Compound  Space group  System  Method  Remark  Result  experiment
WAsBr  -  two-dimensional (2D) nanosheet  GGA-PBEsol  doubtful  DOS within ~0.2 eV of EF 0.223 states/eV per atom  -
GaB7N8  Imm2, no. 44  under an applied pressure of 0.5 GPa  DFT-LDA  -  theoretical energy band gap 1.1 eV  -
columbite-type SnO2  -  -  r2SCAN meta-GGA  -  a 4.739 Å; unit cell dimension b 5.754 Å; c-axis length 5.248 Å; crystal density 6.996 g/cm^3; mean nearest-neighbour (NN) spacing 2.038 Å  a = 4.714, b = 5.727, c = 5.214 Å (powder, X-ray diffraction, on the paper's own axes); SnO2 (cassiterite, P42/mnm): density = 6.993 g/cm³
PtSSe  -  sheet  r2SCAN meta-GGA  doubtful  electron affinity χ 4.9 eV  -
In2Ga3N2As3  Imm2, no. 44  -  GGA-PBE  -  volume 20 Å³ per atom  -
gamma-Si3N4  -  biaxial ε∥ = -0.5%, (001) plane  GGA-PBEsol  -  theoretical Eg (direct) 3.169 eV  unstrained Si3N4 (γ, spinel, Fd-3m): band gap = 5.05 eV (direct)
anatase TiO2  -  -  MACE-MPA-0+D3(BJ) (machine-learned potential)  without LO-TO splitting  maximum zone-center phonon frequency (no LO-TO splitting) 566 cm-1  highest zone-centre phonon = 639 cm⁻¹ (anatase, powder, Raman)
Mg5Zn2O7  R-3m, no. 166  uniaxial [11-20] strain of -1.5%  CHGNet 0.3.0 (machine-learned potential)  -  energy relative to the unstrained structure 1.265 meV atom⁻¹; uniaxial tensile stress (negative in compression) -2.796 GPa  -